Relaxed structures from a DFT study of interstitial B in Si2CN4 (Aea2)

They can include metastable forms and reference structures, such as a clean host or a free molecule. Learned potentials proposed many of the starting structures, and made any amorphous part.

A periodic cell (BC12N48Si24, atomic moments summing to 0.6 μB), relaxed in r2SCAN with forces of up to 0.12 eV/Å left:
85
Lattice="10.9346 0 0 5.4673 -6.963 -7.2743 5.4673 6.963 -7.2743" pbc="T T T"
C 16.464 0.051 -14.22
B 20.193 -0.779 -12.921
C 19.822 0.674 -12.582
N 19.382 -1.456 -12.079
N 19.189 1.526 -12.097
N 13.718 -1.23 -11.817
C 13.64 -0.028 -11.837
N 13.56 1.173 -11.791
N 11.576 3.071 -11.33
Si 10.362 -2.889 -9.676
Si 15.867 -2.794 -9.653
Si 7.614 -4.194 -9.619
Si 13.129 -4.155 -9.637
Si 11.429 2.755 -9.65
Si 16.923 2.859 -9.647
Si 14.152 4.129 -9.632
Si 8.755 4.197 -9.612
N 10.768 -1.251 -9.501
C 10.863 -0.05 -9.469
N 16.279 -1.171 -9.392
C 16.408 0.027 -9.435
N 10.952 1.154 -9.389
N 16.53 1.231 -9.418
N 11.599 -3.817 -8.896
N 17.031 -3.818 -8.893
N 8.837 -3.19 -8.915
N 14.333 -3.137 -8.919
N 12.966 3.087 -8.918
N 7.526 3.185 -8.932
N 10.268 3.795 -8.899
N 15.709 3.851 -8.897
Si 14.25 -2.757 -7.251
Si 7.689 2.833 -7.25
C 5.521 6.801 -7.254
Si 5.957 -4.281 -7.231
Si 11.445 -4.09 -7.212
Si 8.654 -2.84 -7.238
Si 13.052 2.684 -7.249
Si 15.795 4.082 -7.19
Si 10.413 4.193 -7.224
N 8.277 -1.21 -6.969
C 8.151 -0.01 -7.022
C 13.627 -0.043 -7.01
N 13.036 1.006 -7.02
N 8.02 1.19 -7.016
N 10.722 5.842 -6.992
N 5.56 -5.912 -6.949
N 14.214 -1.097 -6.947
N 11.281 -5.738 -6.848
N 15.712 5.802 -6.7
N 7.466 -3.848 -6.478
N 12.897 -3.496 -6.482
N 15.678 -3.31 -6.466
N 10.168 -3.193 -6.477
N 11.62 3.24 -6.463
N 6.201 3.255 -6.483
N 14.401 3.377 -6.477
N 8.903 3.788 -6.482
Si 7.641 -4.19 -4.798
Si 13.105 -3.811 -4.825
Si 4.977 -2.847 -4.826
Si 10.323 -2.797 -4.809
Si 6.034 2.758 -4.831
Si 11.4 2.808 -4.81
Si 14.177 3.858 -4.821
Si 8.715 4.132 -4.803
C 5.633 -0.089 -4.707
N 5.72 1.108 -4.733
N 5.578 -1.291 -4.639
N 10.707 -1.177 -4.563
C 10.773 0.026 -4.625
N 10.821 1.228 -4.634
N 11.596 -3.711 -4.05
N 10.243 3.839 -4.056
N 8.834 -3.184 -4.04
N 3.428 -2.974 -4.039
N 12.929 2.969 -4.037
N 7.527 3.126 -4.049
N 4.755 3.558 -4.025
N 8.237 -1.223 -2.075
C 8.156 -0.017 -2.1
N 8.069 1.187 -2.058
C 2.716 0 -1.968
N 2.916 -1.185 -1.936
N 2.529 1.186 -1.923

A periodic cell (BC12N48Si24, charge -2, atomic moments summing to 0.5 μB), relaxed in r2SCAN:
85
Lattice="10.9346 0 0 5.4673 -6.963 -7.2743 5.4673 6.963 -7.2743" pbc="T T T"
C 16.4 -0.015 -14.267
C 11.683 -0.074 -13.705
C 12.794 -0.127 -12.661
N 13.209 -1.335 -12.319
N 13.264 1.003 -12.137
C 19.161 0.047 -11.866
N 18.975 1.239 -11.874
N 19.35 -1.144 -11.795
Si 7.639 -4.132 -9.703
Si 10.449 -2.863 -9.661
Si 15.833 -2.766 -9.702
Si 11.514 2.812 -9.68
Si 16.937 2.852 -9.695
Si 8.756 4.138 -9.685
Si 14.226 4.271 -9.663
Si 13.243 -4.293 -9.624
C 16.448 0.014 -9.479
N 16.583 1.207 -9.541
N 10.819 -1.227 -9.368
N 16.344 -1.183 -9.356
C 11.003 -0.031 -9.409
N 11.173 1.165 -9.374
N 17.038 -3.81 -8.971
N 14.307 -3.023 -8.962
N 11.644 -3.878 -8.936
N 8.893 -3.204 -8.949
N 7.532 3.169 -8.947
N 13.002 3.246 -8.923
N 10.264 3.762 -8.943
N 15.748 3.78 -8.901
Si 5.979 -4.22 -7.287
Si 11.489 -4.173 -7.256
Si 8.72 -2.864 -7.269
Si 14.21 -2.768 -7.274
Si 7.667 2.789 -7.268
Si 13.18 2.893 -7.255
Si 10.395 4.12 -7.264
Si 15.939 4.214 -7.237
N 5.621 -5.923 -7.101
C 8.16 -0.047 -7.061
N 7.891 1.126 -7.067
N 5.383 5.906 -7.068
N 8.421 -1.221 -7.009
C 13.739 0.063 -6.984
N 13.562 1.257 -6.988
N 10.669 5.773 -7.018
N 11.193 -5.803 -6.902
N 13.926 -1.128 -6.909
N 7.478 -3.791 -6.547
N 12.975 -3.709 -6.508
N 10.235 -3.227 -6.519
N 15.703 -3.235 -6.523
N 6.179 3.194 -6.486
N 11.657 3.226 -6.506
N 8.932 3.652 -6.516
N 14.394 3.864 -6.495
Si 7.654 -4.312 -4.874
Si 8.574 4.222 -4.884
Si 13.139 -4.084 -4.844
Si 4.973 -2.85 -4.85
Si 10.35 -2.821 -4.843
Si 6.029 2.802 -4.804
Si 11.405 2.894 -4.834
Si 14.22 4.179 -4.814
N 10.677 -1.15 -4.654
N 5.374 -1.221 -4.637
C 5.471 -0.018 -4.644
C 10.85 0.047 -4.638
N 5.539 1.185 -4.616
N 11.038 1.244 -4.589
N 6.158 -3.821 -4.081
N 11.637 -3.705 -4.087
N 8.871 -3.266 -4.072
N 3.441 -3.149 -4.092
N 12.95 3.234 -4.094
N 4.795 3.781 -4.068
N 10.187 3.915 -4.122
N 7.55 3.06 -4.048
C 2.73 -0.002 -2.201
N 2.542 1.189 -2.216
N 2.92 -1.192 -2.141
N 8.515 -1.08 -2.108
N 8.373 1.235 -1.85
C 8.943 0.066 -1.581
B 10.18 0.058 -0.511
